{"formula": "sillenite-type Bi12TiO20", "xc": "BLYP", "formation energy [eV/atom]": -1.39}
{"formula": "KSbSe2", "sg": "P-1, #2", "xc": "BEEF-vdW", "volume [Å³/atom]": 35.3, "expt.": "volume = 30.48 Å³/atom (diffraction)"}
{"formula": "In2BP3O12", "sg": "P63/m", "case": "on the r2SCAN structure", "xc": "PBE0", "theoretical band gap [eV]": 6.82}
{"formula": "orthorhombic Sb2Se3", "sg": "Pnma, #62", "xc": "DFT (PBE)", "formation energy [eV/atom]": -0.26, "expt.": "formation enthalpy = -127.9 kJ/mol (powder, 298.15 K, direct-synthesis block calorimetry)"}
{"formula": "Cr5Ge3", "sg": "I4/mcm, #140", "xc": "PBE0", "volume [Å³/atom]": 15.7}
{"formula": "hexagonal MnPtGa", "sg": "P6_3/mmc, #194", "xc": "revPBE+D3", "lattice constant a [Å]": 4.295, "lattice constant c [Å]": 5.388, "expt.": "a = 4.331, c = 5.574 Å (300 K, neutron powder diffraction)"}
{"formula": "KB3O5", "sg": "P21/c", "xc": "B3LYP", "theoretical least direct gap [eV]": 7.10}
{"formula": "RbAuCl4", "sg": "C2/c, #15", "xc": "r2SCAN+D3", "volume [Å³/atom]": 28.5, "expt.": "volume = 29.33 Å³/atom (diffraction)"}
{"formula": "B2 ScAl", "sg": "Pm-3m, #221", "xc": "r2SCAN+D3", "lattice constant a [Å]": 3.348, "expt.": "a = 3.388 Å"}
{"formula": "trigonal Li2ZrF6", "xc": "PBE+D3", "remark": "without LO-TO splitting", "highest zone-center phonon [cm-1]": 565}
{"formula": "ilmenite MgTiO3", "xc": "revPBE+D3", "elastic constant C33 [GPa]": 263, "elastic constant C44 [GPa]": 82.3, "elastic constant C66 [GPa]": 92.3}
{"formula": "CsHoZnTe3", "sg": "Cmcm, #63", "case": "structure from r2SCAN with the rVV10 vdW correction", "xc": "LC-ωPBE", "remark": "4f levels left out", "theoretical least direct gap [eV]": 6.41, "expt.": "band gap = 2.12 eV (orthorhombic, approximate)"}
{"formula": "cubic TiH2", "xc": "LAK", "lattice constant a [Å]": 4.443, "expt.": "a = 4.475 Å (cubic, 300 K)"}
{"formula": "W", "sg": "Im-3m", "xc": "LAK", "bulk modulus [GPa]": 307, "expt.": "bulk modulus = 311 GPa (bcc)"}
{"formula": "fluorite-type PrH2", "xc": "LAK", "formation energy [eV/atom]": -0.72, "expt.": "formation enthalpy = -207.9 kJ/mol"}
{"formula": "B1 BaS", "xc": "B3LYP", "volume [Å³/atom]": 34.3, "expt.": "volume = 32.58 Å³/atom (diffraction)"}
{"formula": "ErBiW2O9", "sg": "Pnma, #62", "xc": "PBE+D3", "volume [Å³/atom]": 13.7, "expt.": "volume = 13.79 Å³/atom (293 K, diffraction)"}
{"formula": "beta-Ga2O3", "sg": "C2/m", "xc": "HSE06 hybrid DFT", "static dielectric constant": 10.8, "expt.": "static permittivity = 10 (approximate)"}
{"formula": "Hg3AsS4Cl", "sg": "P6_3mc, #186", "xc": "rVV10", "lattice constant a [Å]": 7.650, "lattice constant c [Å]": 8.925, "expt.": "a = 7.451, c = 9.003 Å (hexagonal)"}
{"formula": "Zn3In2S6", "sg": "P3m1, #156", "xc": "r2SCAN+D4", "lattice constant a [Å]": 3.862, "lattice constant c [Å]": 18.160, "expt.": "a = 3.87, c = 18.9 Å (X-ray diffraction)"}
{"formula": "hexagonal ReB2", "sg": "P6_3/mmc, #194", "xc": "revPBE", "bulk modulus [GPa]": 332, "expt.": "bulk modulus = 383 GPa (hexagonal ReB2 type, 295 K, resonant ultrasound spectroscopy)"}
{"formula": "Ho-211 (BaHo2CuO5)", "xc": "PBE0", "remark": "4f moments left out", "spin moment of Cu [μB]": 0.71}
{"formula": "K3Ta2AsS11", "sg": "Cc, #9", "xc": "HSE06+D3", "lattice constant a [Å]": 14.115, "lattice constant b [Å]": 12.158, "lattice constant c [Å]": 9.324, "cell angle β [degrees]": 100.42}
{"formula": "Pb3Bi(PO4)3", "sg": "Cc, #9", "case": "single point on the r2SCAN geometry", "xc": "PBE0", "theoretical band gap [eV]": 5.80}
{"formula": "tetragonal Zn3P2", "xc": "DFT (PBE)", "lattice constant a [Å]": 8.112, "lattice constant c [Å]": 11.450, "expt.": "a = 8.1, c = 11.45 Å (tetragonal)"}
{"formula": "MnSn2", "sg": "I4/mcm, #140", "xc": "PBE+D3", "lattice constant a [Å]": 6.546, "lattice constant c [Å]": 5.346, "expt.": "a = 6.66, c = 5.44 Å (CuAl2 type, X-ray diffraction)"}
{"formula": "bunsenite (NiO)", "xc": "B3LYP", "isotropic shear modulus [GPa]": 101, "isotropic Young's modulus [GPa]": 258, "isotropic Poisson's ratio": 0.281, "elastic constant C11 [GPa]": 345, "elastic constant C12 [GPa]": 122, "elastic constant C13 [GPa]": 122, "expt.": "shear modulus = 84 GPa (298 K, fully dense), Young's modulus = 220 GPa (298 K, fully dense), Poisson's ratio = 0.28 (single crystal, 298 K), C11 = 344.6 GPa (bunsenite, single crystal, 298 K), C12 = 125 GPa (298 K, ultrasonic)"}
{"formula": "Ba2BiFeS5", "sg": "Pnma, #62", "xc": "r2SCANh", "volume [Å³/atom]": 27.2, "expt.": "volume = 26.52 Å³/atom (293 K, diffraction)"}
{"formula": "RbTi2(PO4)3", "sg": "R-3c", "xc": "optB88-vdW", "lattice constant a [Å]": 8.360, "lattice constant c [Å]": 23.803, "expt.": "a = 8.29, c = 23.53 Å (295 K, diffraction)"}
{"formula": "RuO2", "sg": "Pa-3", "xc": "r2SCAN0", "theoretical least direct gap [eV]": 2.78}
{"formula": "argyrodite-type Ag7AsS6", "xc": "PBE0", "lattice constant a [Å]": 10.591, "expt.": "a = 10.475 Å (diffraction)"}
{"formula": "pyrite FeS2", "xc": "r2SCAN+D3", "isotropic shear modulus [GPa]": 151, "isotropic Young's modulus [GPa]": 346, "isotropic Poisson's ratio": 0.145, "elastic constant C11 [GPa]": 426, "elastic constant C12 [GPa]": 30.6, "elastic constant C13 [GPa]": 30.6, "expt.": "shear modulus = 132.5 GPa (pyrite, isotropic polycrystalline average), Young's modulus = 286.8 GPa (pyrite, 298 K, average value), Poisson's ratio = 0.137 (pyrite), C11 = 381.8 GPa (pyrite, single crystal, 298 K), C12 = 32 GPa (single crystal, x-ray thermal diffuse scattering)"}